Formula  Symmetry  System  Method  Remark  Calculated E_g [eV]  lab value
HfSSe  P3m1  biaxially strained by +1% in the (0001) plane  vdW-DF  -  1.06  -
Ba2ScTaO6  P4/mmm  -3.6% biaxial strain in the (001) plane  HSE06+D3(BJ)-ATM  -  2.38  unstrained Ba2ScTaO6 (Fm-3m): band gap 4.66 eV (powder, diffuse reflectance)
YSc2InN4  I-4m2  +0.75% biaxial strain in the (001) plane  HSEsol  -  1.76  -
CrWN2  Pmm2  -1% uniaxial strain along [010]  PW91  -  0.00  -
PbHg2SeTe2  Imm2  -  HSE06  -  0.70  -
lutetium orthotantalate (LuTaO4)  P21  -  HSE06@PBE  -  5.24  -
Zr3Ag4Ge2  P-62m  -  LDA  -  0.00  -
Hf2TiSe4Te2  P3m1  biaxially strained by +2.4% in the (0001) plane  r²SCAN+D3(BJ)  -  0.00  -
TiGe3O8  C2/m  -  PBE0  -  4.21  -
Ga4P3As  Cm  -3% uniaxial strain along [010]  HSE06@PBE  -  1.76  GaP0.75As0.25 (alloy, F-43m): band gap 2.12 eV (300 K, indirect, single-crystal epitaxial film, optical measurement)
titanium(IV) oxide (TiO2)  P42/nmc  fixed HfO2 cell  GW (G₀W₀@PBE)  -  2.93  unstrained TiO2 (I41/amd): optical gap 3.2 eV (the edge, not the first allowed direct transition, at room temperature, by optical absorption)
Ga4N3P  Imm2  -  MS2  -  0.38  -
InSc2N3 (indium scandium nitride)  P-3m1  -  r²SCAN  -  1.41  -
chromous fluoride (CrF2)  P21/c  biaxially strained by -1.2% in the (100) plane  r²SCAN0  -  4.95  -
Heusler MnRh2Sn  -  -  r²SCAN+rVV10  -  0.00  -
InAl2BP4  P3m1  -0.75% uniaxial strain along [0001]  LDA  doubtful: the gap is so narrow that the bands may be crossed or inverted  0.11  -
m-zirconium(IV) oxide  -  ε_[010] = +1%, uniaxial  HSE06@PBE  -  5.59  unstrained ZrO2 (P21/c): band gap 5.5 eV
cubic barium difluoride  -  ε_[111] = +0.8%, uniaxial  PBEsol0  -  9.26  unstrained BaF2 (Fm-3m): band gap 10.59 eV
GeZn2PSb  P4mm  -  LDA  -  0.00  -
LuAlO3  R3c  +0.8% biaxial strain in the (0001) plane  HSE06@PBE  -  6.87  -
Cu3NbSe3S  R3m  -  PBE  -  1.40  -
ordered In0.5Al0.5N  I-42d  -  HSE06@PBE  -  2.51  In0.5Al0.5N (alloy, wurtzite, P63mc): optical gap 2.56 eV (film, sputtered on sapphire, degenerate n-type 10^20-10^21 cm-3, Burstein-Moss shifted)
ordered Ga0.25Al0.75P0.25As0.75  Cm  [010] axis strained by +1.6%, remaining dimensions unchanged  PBE  -  1.25  -
Mn3Co6Ga2Si  I4/mmm  +1% biaxial strain in the (001) plane  PBEsol  -  0.00  -
Ga2ScN3 (gallium scandium nitride)  P63mc  [11-20] axis strained by +2.4%, remaining dimensions unchanged  optB86b-vdW  -  1.87  -
ordered GaP0.5As0.5  P-4m2  -  PBE+D4  -  1.13  GaP0.5As0.5 (alloy, F-43m): band gap 2.05 eV
CaGa2Se4  I-4  -  HSE06@PBE  -  3.16  -
SnGeSi2O8  Pm  +1% biaxial strain in the (010) plane  GW (G₀W₀@PBE)  -  3.89  -
WCr3O8 (tungsten chromium oxide)  Cmmm  +1.6% (001) biaxial strain, out-of-plane dimension fixed  PBEsol  -  0.00  -
3R-MoSSe  R3m  -  LDA  -  0.65  MoSSe (P3m1): band gap 1.96 eV (film, 1 layer, 13 K, scanning tunnelling spectroscopy)
ditantalum pentoxide (Ta2O5)  Cmmm  biaxially strained by -1.2% in the (001) plane  PBEsol  -  2.12  Ta2O5 (phase not stated): band gap 4.0 eV (n-type)
PbGe  P3m1  -  PBEsol  -  0.00  -